Calculated properties

crystal, space group, system, theory, remark, result, expt.
monoclinic VNi2Si, "P2_1/m, no. 11", at 15 GPa, r²SCAN, -, reflectivity at 589 nm 57.17 %; refractive index at 589 nm 3.634; imaginary refractive index (589 nm) 3.530; refractive index at 193 nm 1.829; imaginary refractive index (193 nm) 1.990, -
rhombohedral K5CuAs2, "R-3m, no. 166", -, HSE06, doubtful, hole eff. mass (directional harmonic avg.) 1.284 m_0, -
monoclinic SrBi2O4, "C2/m, no. 12", -1% (100) biaxial strain, MACE-MPA-0+D3(BJ) (machine-learned potential), -, average volume per atom 18.1 Å³ per atom, -
Pt6Cu8SnPb, P-1, -, HSE06, -, calculated band gap 0.00 eV, -
tetragonal CoPtNiGa, "P4/nmm, no. 129", -, HISS, doubtful, average volume per atom 13.1 Å³ per atom, -
K2SrZn2Se3S, P-1, -, SevenNet-0 (machine-learned potential), -, "speed of sound (shear waves, polycrystal) 1.643 km/s; Debye temperature from elastic constants 179.2 K", -
trigonal NbW3Se7Te, "P3m1, no. 156", "ε_[1-100] = +3%, uniaxial", rVV10, -, calculated band gap 0.00 eV, -
trigonal NaCrS2, "P-3m1, no. 164", using the NaCrSe2 cell parameters, PBEsol+U+SOC, -, largest local spin magnetic moment μ_spin 3.336 μ_B; largest absolute orbital contribution to an atom's magnetic moment 0.026 μ_B, "unstrained NaCrS2 (O3-type layered, rhombohedral, R-3m): ordered moment = 3 μB (for Cr, quoted experimental value)"
cubic Cs2IrF6, "Fm-3m, no. 225", +1% (111) biaxial strain, PBEsol, -, "N(E) within ~0.2 eV of EF 0.909 states/eV per atom; spin polarisation near the Fermi level -99.54 %; largest local spin magnetic moment μ_spin 0.489 μ_B; strain energy 0.271 meV per atom; average in-plane normal stress (+ tensile, − compressive) 0.231 GPa", -
tetragonal YGaO3, "P4mm, no. 99", -, vdW-DF, -, me* 0.35 m_0, -
tetragonal TaCoSi, "P-42m, no. 111", -, r²SCAN+rVV10, -, N(E) within ~0.4 eV of EF 0.338 states/eV per atom; ΔE relative to the F-43m configuration 367.8 meV per atom, -
tetragonal Ni2FeCo, "I-4m2, no. 119", -, MEAM (force field), without LO-TO splitting, highest Γ-point phonon frequency 303 1/cm, -
SmCo3B2, P6/mmm, -2.4% uniaxial strain along [0001], PBEsol, -, average volume per atom 10.6 Å³ per atom, unstrained SmCo3B2 (P6/mmm): volume = 11.29 Å³/atom (diffraction)
cubic NbAlF3, "Pm-3m, no. 221", -, r²SCAN, -, average volume per atom 15.5 Å³ per atom, -
trigonal In2AlN2As, "P3m1, no. 156", using the In2AlN2P cell parameters, GAM, -, calculated band gap 0.00 eV, -
CoSCl, C2/m, on the lattice of VSCl, HSE06, -, calculated band gap 2.71 eV, -
tetragonal Cu5Pt3, "P4/mmm, no. 123", -, EAM (force field), -, min. optical phonon freq. at Γ (imag. as negative) 62.24 1/cm, -
trigonal InAl2P2As, "P3m1, no. 156", -, B3PW91, -, calculated band gap 1.95 eV, -
trigonal ordered Ga0.5Al0.5P0.5As0.5, "P3m1, no. 156", +1.5% (0001) biaxial strain, PBEsol, -, "hole eff. mass (directional harmonic avg.) 0.190 m_0; strain energy 4.896 meV per atom; average in-plane normal stress (+ tensile, − compressive) 2.515 GPa", -
tetragonal NiGa3, "P4_2/mnm, no. 136", -, LDA, -, N(E) within ~0.4 eV of EF 0.410 states/eV per atom, -
cubic VWFe4, "F-43m, no. 216", -, PBEsol, -, N(E) within ~0.2 eV of EF 1.399 states/eV per atom; spin polarisation near the Fermi level 18.93 %; modulus of rigidity (Hill average) 124.2 GPa; E_Hill 322.3 GPa; C11 416.0 GPa; C12 189.6 GPa, -
monoclinic Cs2N2F, "C2/m, no. 12", -, AM05, -, N(E) within ~0.2 eV of EF 0.513 states/eV per atom, -
tetragonal Li4IrO4, "I4/m, no. 87", -, HISS, not the ground state, magnetization M 0.33 μB/atom, -
tetragonal KMnF2Cl2, "P4/mmm, no. 123", -, PBEsol+DMFT, -, largest persistent d-electron local moment in the paramagnet 4.069 μ_B; maximum instantaneous local moment of a d shell 4.149 μ_B, -